Computed values

formula; space group; system; observed; functional; remark; top zone-centre optical mode [1/cm]
Ba3Ti2S7; I4/mmm; at 2 GPa; -; PET-OMAD-S (machine-learned potential); without LO-TO splitting; 347
sphalerite SeZn; -; -; highest zone-centre phonon = 205 cm⁻¹ (zinc blende, powder, 300 K, Raman scattering); HSE06; without LO-TO splitting; 202
AgAl2Cu; Cmme, orthorhombic; -; -; PBEsol; without LO-TO splitting; 316
PdPtRhY; Pmmm, orthorhombic; -; -; PBEsol; without LO-TO splitting; 208
Mg2In2S3Te2; P-3m1; -; -; MACE-MPA-0+D3(BJ) (machine-learned potential); without LO-TO splitting; 388
Zn2SnSiAs4; I-42m; +1.6% biaxial strain in the (001) plane, other dimensions held; -; r2SCAN; without LO-TO splitting; 389
RhTa2V; P4/mmm, tetragonal; -; -; HSE06; without LO-TO splitting; 299
IrNiO6Sr2; I4/m, tetragonal; -; -; SevenNet-0 (machine-learned potential); without LO-TO splitting; 691
AsCa2Rh3; R-3m, rhombohedral; -; -; r2SCAN; without LO-TO splitting; 267
In2S; Cmcm; -; -; HSE06; without LO-TO splitting; 153
Ag2MgS4Ti; I-4, tetragonal; -; -; r2SCAN; without LO-TO splitting; 407
Ga2InN4Y; I-4, tetragonal; -; -; PBEsol; without LO-TO splitting; 623